1. chalcopyrite-type zinc tin phosphide, Zr_Zn center, 1-in-10 replacement: r2SCAN meta-GGA substitutional energy 0.74 eV
2. Cu2Te (C2/m): rVV10 DOS near EF (about ±0.4 eV) 0.268 states/eV per atom
3. monoclinic Ta2WS5Se (Cm, no. 8): rVV10 (remark: without LO-TO splitting) highest Γ-point phonon frequency 377 cm⁻¹
4. Ti3MnFe2 (P4/mmm), Cu substituting for Mn, 1 in 4: r2SCAN meta-GGA unit-cell parameter a 2.950 Å, c 8.870 Å, doped-site bond distance d_avg, averaged over the 8 nearest neighbours 2.594 Å, volume change per atom -0.487 %
5. LiFeO3 (P1), Mn substituting for Fe (site 2 of 2), 1 in 6: DFT (PBEsol) (remark: not the ground state) substitutional energy -1.16 eV
6. tetragonal TiVCrMn (P4mm, no. 99), (110) face, 8.2 Å thick layer: HSE12s workfunction 4.80 eV
7. orthorhombic BaIn (Cmcm, no. 63), (010) face, 12.4 Å thick layer: r2SCAN meta-GGA γ_surf 0.37 J/m²
8. ScZrTaO6 (P42nm), neutral Ta vacancy, 36-atom cell: r²SCAN+rVV10 M_tot per cell 5 μ_B, largest local magnetic moment (spin contribution) 1.111 μ_B
9. monoclinic InGa3Al2N6 (C2, no. 5), (100) face, 9.6 Å thick layer: HSE06 hybrid DFT γ_surf 2.06 J/m²
10. Nb5Se4 (I4/m): r2SCAN meta-GGA unit-cell parameter a 9.938 Å, c 3.453 Å [observed: a = 9.871, c = 3.453 Å (Ti5Te4 type)]
11. tetragonal Ca2Ni3ZnSi4 (P-4m2, no. 115), V_Si^{0} center (site 2 of 3), 30-atom supercell: HSE06 hybrid DFT DOS near EF (about ±0.4 eV) 0.358 states/eV per atom
12. rhombohedral Mg2ScTi3S8 (R-3m, no. 166), V_Ti^{0} center, 28-atom supercell, referenced to the pure elements: DFT (PBEsol) formation energy E_f 3.67 eV
13. trigonal Sc6Sn2O (P-3m1, no. 164), (0001) face, 20.4 Å thick layer: HISS calculated band gap Eg 0.00 eV
14. trigonal MnSeF (P3m1, no. 156): LDA+U net magnetization 1.36 μB per atom
15. monoclinic SnSi6C (Cm, no. 8), (010) face, 3.6 Å thick layer: r2SCAN meta-GGA calculated band gap Eg 0.62 eV
16. hexagonal LiBa2AgP2 (P-6m2, no. 187), (11-20) face, 8.9 Å thick layer: WC E_vac − E_CBM 2.40 eV
17. monoclinic arsenic selenide (C2/m, no. 12), Na_As center (6-fold site), 1-in-12 replacement: r²SCAN+rVV10 calculated maximum gap around the Fermi energy 0.930 eV, calculated HOMO-LUMO energy gap ΔEHL 0.000 eV [observed: undoped As2Se3 (P21/c): band gap = 1.99 eV (single crystal, 10 K, electroabsorption)]
18. orthorhombic GaAl2As3 (Pmn21, no. 31): TASK (remark: doubtful) electron effective mass m* 0.33 m₀
19. orthorhombic ScNb2B4 (Immm, no. 71), (100) face, 7.8 Å thick layer: HSE06 hybrid DFT calculated band gap Eg 0.00 eV
20. monoclinic Ir2MnTe6 (C2/m, no. 12), (010) face, 5.9 Å thick layer: HSE06 hybrid DFT calculated band gap Eg 0.00 eV
21. tetragonal Sr4SnP (P4/mmm, no. 123): r²SCAN+D3(BJ)-ATM+SOC DOS near EF (about ±0.2 eV) 0.410 states/eV per atom
22. trigonal TaMo2N3 (P-31m, no. 162), (10-10) face, 8.6 Å thick layer: HSEsol workfunction 3.82 eV
23. hexagonal La3Pt2In3 (P-62m, no. 189), (10-10) face, 6.7 Å thick layer: DFT (PBEsol) γ_surf 1.20 J/m²
24. NaCu2H2Se2O10 (C2/m): B1WC calculated maximum gap around the Fermi energy 1.170 eV, largest local magnetic moment (spin contribution) 0.400 μ_B
25. orthorhombic ordered Sr2Al0.5Ga2.5 (Amm2, no. 38): BLYP (remark: doubtful: it includes the strain energy of another functional's geometry) mixing energy relative to Sr2Ga3 and Sr2Al3 in the Cmcm structure -9.305 meV atom⁻¹
26. Ti2N2O (Cmc21): HSE06 hybrid DFT (remark: doubtful) hole effective mass (harmonic mean over directions) 1.853 m₀
27. trigonal Ba3Zr2TaO9 (P-3m1, no. 164), Hf_Zr center, 1-in-4 replacement: vdW-DF3-opt2 DOS near EF (about ±0.4 eV) 0.187 states/eV per atom
28. tetragonal CuSn2S4 (I41/amd, no. 141), Ag_Cu center, 1-in-4 replacement: DFT (PBEsol) unit-cell parameter a 7.493 Å, c 10.61 Å, doped-site bond distance d_avg, averaged over the 4 nearest neighbours 2.434 Å, volume change per atom 2.168 %
29. orthorhombic Si3Ge2Sn (Pmm2, no. 25), V_Si^{0} center (site 3 of 6), 24-atom supercell: HSE06 hybrid DFT calculated HOMO-LUMO energy gap ΔEHL 0.000 eV
30. hexagonal Nb3MoCo3 (P6mm, no. 183): HSE06 hybrid DFT calculated band gap Eg 0.00 eV
31. Ta3V7Ge6 (P-62m), C substituting for Ge (next to 2 Ge, 2 Ta and 7 V), 1 in 12: HSE06 hybrid DFT DOS near EF (about ±0.4 eV) 0.366 states/eV per atom
32. RbMnI3 (P-1), Br substituting for I (4-fold site), 1 in 18: PBEsol+DMFT largest paramagnetic-state d-shell local moment at long times 4.851 μ_B, maximum equal-time d-shell moment 4.865 μ_B